Calculated properties

When monoclinic MoTeSeF in P2/m (1/1 superlattice) is calculated with SCAN+rVV10 (remark: doubtful: it includes the strain energy of another functional's geometry), the formation energy is -0.7 eV per atom.
In the lab, NbNaO3 (orthorhombic perovskite, Pbcm) shows a formation enthalpy of -1299 kJ/mol, or -2.692 eV/atom (powder, 298 K, oxide melt solution calorimetry with thermochemical cycle). We ran SevenNet-0 (machine-learned potential) on cubic perovskite NbNaO₃ and found that its formation energy is -2.4 eV per atom.
We ran GAM on tetragonal WNi₄CoFe₂ in P4/mmm (2/2 superlattice) and found that its formation energy is 0.1 eV per atom.
Measurements on TiS (P63/mmc) find a formation enthalpy of -271.96 kJ/mol, or -1.4093 eV/atom (NiAs type, 298 K). We ran DFT-PBEsol on NiAs-type TiS and found that its formation energy is -1.6 eV per atom.
When Ga6N3P2As in Pm is calculated with MS-PBEl (remark: doubtful: it includes the strain energy of another functional's geometry), the formation energy is -0.2 eV per atom.
We ran MS-PBEl on monoclinic Ga₃RhCoMg₂ in Cm (1/1 superlattice) (remark: doubtful: it includes the strain energy of another functional's geometry) and found that its formation energy is -0.4 eV per atom.
When cubic InNiCoCd in F4̄3m is calculated with DFT-PBEsol (remark: not the ground state), the formation energy is 0.1 eV per atom.
We ran vdW-DF on orthorhombic Ir₅Ti in Cmmm (remark: doubtful: it includes the strain energy of another functional's geometry) and found that its formation energy is -0.4 eV per atom.